[r2SCAN] rhombohedral Al7Ni6 in R-3m, no. 166: volume = 12.4 Å³ per atom
[PBE] fcc Ir: volume = 14.5 Å³ per atom [measured: volume 14.15 Å³/atom (diffraction)]
[r2SCAN] hexagonal In3Au2Lu3Li in P-62m, no. 189: volume = 21.3 Å³ per atom
[r2SCAN+rVV10] rhombohedral Ba8Cs2Te9 in R-3m, no. 166: volume = 44.5 Å³ per atom
[r2SCAN] orthorhombic CrNaOF2 in Pnma, no. 62: volume = 10.9 Å³ per atom
[r2SCAN] orthorhombic Ta2LiNaS4 in Pnnm, no. 58: volume = 16.8 Å³ per atom
[PBE] hexagonal Pt4EuB in P6/mmm, no. 191: volume = 16.8 Å³ per atom [measured: volume 16.94 Å³/atom (293 K, diffraction)]
[r2SCAN] tetragonal BiPbO4 in P4/mmm, no. 123: volume = 13.0 Å³ per atom
[HSE06] tetragonal AuCs3C4 in I-4m2, no. 119: volume = 31.7 Å³ per atom
[r2SCAN+D4] monoclinic NO3Cl in P21, no. 4: volume = 16.4 Å³ per atom
[r2SCAN] cubic PbPd2Li in Fm-3m, no. 225: volume = 16.6 Å³ per atom [measured: volume 16.26 Å³/atom (diffraction)]
[r2SCAN+rVV10] fergusonite YNbO4 in C2/c: volume = 12.2 Å³ per atom [measured: volume 12.22 Å³/atom (diffraction)]
[r2SCAN+U] triclinic VCuAgF8 in P-1, no. 2: volume = 13.6 Å³ per atom
[r2SCAN] tetragonal B2CS in I-42d, no. 122: volume = 8.8 Å³ per atom
[HSE06] tetragonal Ta2LaNaO7 in I-4m2, no. 119: volume = 14.7 Å³ per atom
[r2SCAN] hexagonal PbHgYb in P63/mmc, no. 194: volume = 26.9 Å³ per atom
[r2SCAN+D4] monoclinic MoO2(HPO4)·H2O in P21/m, no. 11: volume = 11.6 Å³ per atom [measured: volume 11.65 Å³/atom (diffraction)]
[r2SCAN] TmMoO4Cl in C2/m: volume = 16.7 Å³ per atom
[r2SCAN] InPO4·H2O in P-1: volume = 10.3 Å³ per atom [measured: volume 10.28 Å³/atom (diffraction)]
[HSE06+D3] O'3-NaNiO2 in C2/m: volume = 9.4 Å³ per atom [measured: volume 9.98 Å³/atom (diffraction)]
[r2SCAN+rVV10] tetragonal InMg2LiTe4 in I-4, no. 82: volume = 33.0 Å³ per atom
[r2SCAN+rVV10] monoclinic OsLiO4 in C2/m, no. 12: volume = 10.3 Å³ per atom
[PBE] Tl3FeCl5 in I4/mcm: volume = 30.3 Å³ per atom [measured: volume 28.89 Å³/atom (diffraction)]
[r2SCAN+rVV10] orthorhombic Ni2Sr2GeP in Pnma, no. 62: volume = 21.1 Å³ per atom
[r2SCAN+U] CsFe(SO4)2 in P-3: volume = 15.4 Å³ per atom
[HSE06] monoclinic Al2SeS2 in C2/c, no. 15: volume = 18.1 Å³ per atom
[PBE] orthorhombic MnCrSb2 in Pmma, no. 51: volume = 20.2 Å³ per atom
[r2SCAN+U] trigonal FeOF in P31m, no. 157: volume = 10.9 Å³ per atom
[r2SCAN] Rb2O2 in Cmce: volume = 22.0 Å³ per atom
[r2SCAN+D4] triclinic S2O7I3Cl3 in P1, no. 1: volume = 22.8 Å³ per atom
[r2SCAN] LiTl in Pm-3m: volume = 20.5 Å³ per atom [measured: volume 20.32 Å³/atom (diffraction)]
[r2SCAN] tetragonal Ni2ThSi2 in I4/mmm, no. 139: volume = 15.8 Å³ per atom [measured: volume 15.87 Å³/atom (diffraction)]